Computed values

We ran PBE on ordered Hf0.5Zr0.5O2 (space group P-4m2) and found that its average volume per atom is 11 Å³/atom.

When BiTe (space group R-3m) ((0001) in-plane biaxial strain of -0.5%) is calculated with MACE-MPA-0 (machine-learned potential) (remark: doubtful: it relaxed to a cell whose proportions differ from the given one's by over 8%), the average volume per atom is 34 Å³/atom. Experiment gives unstrained BiTe (P-3m1) a volume of 33.89 Å³/atom (diffraction).

We ran PBE+U on K3AgCr2O8 (space group P-3m1) and found that its average volume per atom is 17 Å³/atom.

When ordered Ta0.5Nb0.5N (space group Pmmn) (at 2.5 gigapascals) is calculated with PET-MAD-S 1.6 (machine-learned potential), the average volume per atom is 11 Å³/atom.